DFT results

We ran r2SCAN0 on CdPb2Br6 (R-3m) and found that its calculated band gap is 4.29 eV.
When NaLiZnS2 (P3m1) (on the lattice of NaLiZnSe2) is calculated with TPSSh, the calculated band gap is 2.43 eV. As measured, unstrained NaLiZnS2 (alloy, P-3m1) has a band gap of 3.41 eV (UV-Vis transmission).
When AgH4C2N3S2 (P21/c) is calculated with evGW0@r2SCAN, the calculated band gap is 4.45 eV.
We ran r2SCAN+SOC on Nb₂PtS₄Se₂ (No. 12) and found that its calculated band gap is 0.00 eV.
When CsCuF6 (R-3) (on the lattice of CsAuF6) is calculated with HSE, the calculated band gap is 2.84 eV.
We ran r²SCAN on Ga₂Sc₂Se₃Te₃ (No. 10) and found that its calculated band gap is 0.00 eV.
When C₂PtTb (No. 38) (uniaxially strained by +2% along [100]) is calculated with HSE12s, the calculated band gap is 0.00 eV.
We ran HSE06+D3(BJ) on GaIn₇S₄Se₄ (No. 156) (under biaxial strain of +3% in the (0001) plane, other dimensions fixed) and found that its calculated band gap is 0.99 eV.
When CoPd4Zn (P4/mmm) (at 12 GPa) is calculated with HSE, the calculated band gap is 0.00 eV.
When I₃N₃W₂ (No. 6) (same cell size and shape as U₂N₃I₃) is calculated with HSE, the calculated band gap is 0.59 eV.
We ran TPSS on CdPb₃Te₄ (No. 166) and found that its calculated band gap is 0.54 eV.
When Ag₇Al₂ (No. 164) is calculated with MS0, the calculated band gap is 0.00 eV.
We ran mBEEF on AsN₂PSr₄Zn₂ (No. 6) and found that its calculated band gap is 1.26 eV.
We ran HSE on Se₄SiZn₂ (No. 227) (same cell size and shape as Ni₂SiSe₄) and found that its calculated band gap is 0.84 eV.
When AlCuHg₂Te₄ (No. 31) (uniaxially strained by -3% along [100]) is calculated with evGW@r2SCAN, the calculated band gap is 0.52 eV.
When Br₂HgPb₂S₂ (No. 12) is calculated with DD-r2SCANH, the calculated band gap is 3.14 eV.
When CrN₄RuV₂ (No. 156) (uniaxially strained by -3.6% along [11̄00]) is calculated with r²SCAN, the calculated band gap is 0.00 eV.
We ran HSE12 on WC-type NNb (+0.75% shear deformation between [11̄00] and [0001]) and found that its calculated band gap is 0.00 eV. Measurements on unstrained NNb (phase not stated) find a band gap of 0 eV (a metal, no gap).
When chalcopyrite CdP₂Sn (No. 122) is calculated with B3PW91, the calculated band gap is 1.47 eV. Experiment gives it a band gap of 1.14 eV.
When Fe7InCN (P4/nmm) is calculated with PBEsol+DMFT, the calculated band gap is 0.00 eV.
When Cd2Zn3Se5 (I-4m2) (+3.6% biaxial strain in the (001) plane) is calculated with HSE, the calculated band gap is 1.71 eV.
When AgFPbSe (No. 129) is calculated with TASK, the calculated band gap is 2.12 eV.
When BiBr₆Cs₂In (No. 225) is calculated with r²SCAN, the calculated band gap is 0.83 eV.
When ScSeY (No. 129) (under biaxial strain of +1.6% in the (001) plane, other dimensions fixed) is calculated with DFT-LDA, the calculated band gap is 0.00 eV.